{"formula": "Rh2 Sm1", "sg": "No. 227", "xc": "optB88-vdW", "a-axis length [Å]": 7.596, "observed": "a = 7.54 Å (MgCu2 type, Sm-rich)"}
{"formula": "zinc-blende copper(I) fluoride", "xc": "r2SCAN0", "a-axis length [Å]": 4.796}
{"formula": "demicheleite-(Br) (bismuth sulfobromide)", "sg": "No. 62", "xc": "r2SCAN+rVV10", "a-axis length [Å]": 8.230, "unit-cell parameter b [Å]": 4.060, "lattice parameter c [Å]": 9.821, "observed": "a = 8.02, b = 4.01, c = 9.7 Å (diffraction, on the paper's own axes)"}
{"formula": "monoclinic zirconia", "xc": "vdW-DF-cx", "a-axis length [Å]": 5.115, "unit-cell parameter b [Å]": 5.246, "lattice parameter c [Å]": 5.266, "unit-cell angle β [°]": 99.12, "observed": "a = 5.151, b = 5.212, c = 5.317 Å (high-resolution neutron powder diffraction, on the paper's own axes)"}
{"formula": "half-Heusler HfPtSn", "xc": "PBEsol", "a-axis length [Å]": 6.306, "observed": "a = 6.31 Å (diffraction)"}
{"formula": "Al20 La1 V2", "sg": "No. 227", "xc": "PBEsol", "a-axis length [Å]": 14.486, "observed": "a = 14.623 Å (293 K, diffraction)"}
{"formula": "α-magnesium hydride", "xc": "BEEF-vdW", "a-axis length [Å]": 4.546, "lattice parameter c [Å]": 3.020, "observed": "a = 4.503, c = 3.012 Å (α, rutile type)"}
{"formula": "potassium tetraborate", "sg": "No. 2", "xc": "PBE", "a-axis length [Å]": 6.560, "unit-cell parameter b [Å]": 9.812, "lattice parameter c [Å]": 10.537, "angle between the b and c axes [°]": 89.19, "unit-cell angle β [°]": 77.41, "unit cell angle ∠(a, b) [°]": 79.00}
{"formula": "cubic scandium oxide", "sg": "No. 206", "xc": "vdW-DF-cx", "a-axis length [Å]": 9.809, "observed": "a = 9.845 Å (cubic)"}
{"formula": "α-BeCl2", "sg": "Ibam", "xc": "r2SCAN+rVV10", "a-axis length [Å]": 5.155, "unit-cell parameter b [Å]": 9.693, "lattice parameter c [Å]": 5.204, "observed": "a = 5.285, b = 9.807, c = 5.227 Å (diffraction, on the paper's own axes)"}
{"formula": "nickel orthotellurate", "sg": "No. 146", "xc": "PBEsol", "a-axis length [Å]": 5.069, "lattice parameter c [Å]": 13.741, "observed": "a = 5.11, c = 13.74 Å (trigonal (rhombohedral lattice), corundum-related, 300 K, hexagonal setting, X-ray diffraction)"}
{"formula": "chrysoberyl (beryllium aluminate)", "xc": "revTPSS", "a-axis length [Å]": 9.443, "unit-cell parameter b [Å]": 5.498, "lattice parameter c [Å]": 4.446, "observed": "a = 9.404, b = 5.476, c = 4.427 Å (diffraction, on the paper's own axes)"}